Computed values

PdZnAl$_6$ in Pmmm, orthorhombic, -3% uniaxial strain along [100]
functional: PBEsol
longest distance from Pd to its first shell of neighbours: 2.828 Å
mean transverse strain: 1.015 %

willemite-II Si3N4 in I-43d
functional: vdW-DF-C09
energy of formation: -1.35 eV per atom
experiment: Si3N4 (P63): formation enthalpy -828 kJ/mol (powder, 298.15 K, fluorine combustion calorimetry)

GeSi7C8 in P3m1
functional: LDA
static permittivity: 10.4

RuCuAl4 in I422
functional: PBE
density of states within about 0.2 eV of the Fermi level: 0.510 states/eV per atom
Drude plasma energy (mean over directions): 5.695 eV
Drude plasma energy (in the basal plane): 6.290 eV
Drude plasma energy (along c): 4.263 eV
resistivity times mean free path, ρλ (mean over directions): 9.781 10⁻¹⁶ Ω m²
resistivity times mean free path, ρλ (in the basal plane): 8.116 10⁻¹⁶ Ω m²

Mo in P63/mmc
functional: optB88-vdW
density of states within about 0.2 eV of the Fermi level: 1.313 states/eV per atom
mean Fermi velocity: 5.272 10⁵ m/s

Ge$_3$Si$_3$N$_8$ in R$\bar{3}$m, rhombohedral, +1% biaxial strain in the (0001) plane
functional: PBE
volume: 9.5 Å³ per atom

Ge$_2$SiN$_4$ in P2$_1$/m, monoclinic, -0.75% biaxial strain in the (001) plane
functional: PBEsol
longest distance from N to its first shell of neighbours: 1.851 Å
strain normal to the (001) plane: 0.579 %

Cu$_2$GeTe$_3$ in Imm2, orthorhombic, +2% biaxial strain in the (100) plane
functional: PBEsol
volume: 26.8 Å³ per atom